Simulation summary

- Sr2CN2Cl2 (space group C2/m), (010) surface, 10.6 Å film: r²SCAN+D4 calculated smallest direct gap 3.800 eV
- La₄Y₂O₉ (space group C2/m), (001) surface plane, 8.8 Å film: DFT (PBE) calculated smallest direct gap 3.447 eV
- BaPI (space group Cc), (010) surface plane, 5.1 Å film: DFT (PBE) (remark: doubtful: the cells may differ in a second way, such as a distortion that only some of them made, so their differences needn't come from the stated change) calculated smallest direct gap 1.173 eV
- ordered Zr₀.₅Ti₀.₅O₂ (space group I-4m2), (100) surface plane, 3.9 Å film: HSE06 hybrid DFT calculated smallest direct gap 5.621 eV [experiment: bulk Zr0.5Ti0.5O2 (alloy, Pbcn): band gap 3.65 eV (diffuse reflectance at room temperature)]
- Zr2Se3S (space group Cm): DFT-LDA (remark: doubtful: the gap is so narrow that the bands may be crossed or inverted) calculated smallest direct gap 0.143 eV
- Sr₃AlN₃ (space group P6₃/m), (0001) surface plane, 8.0 Å film: DFT (PBEsol) calculated smallest direct gap 0.634 eV
- In₃AsSb₂ (space group I-4m2), (100) surface plane, 6.8 Å film: r2SCAN meta-GGA calculated smallest direct gap 0.810 eV
- MgZnTe2 (space group R3m): DFT (PBE) calculated smallest direct gap 1.411 eV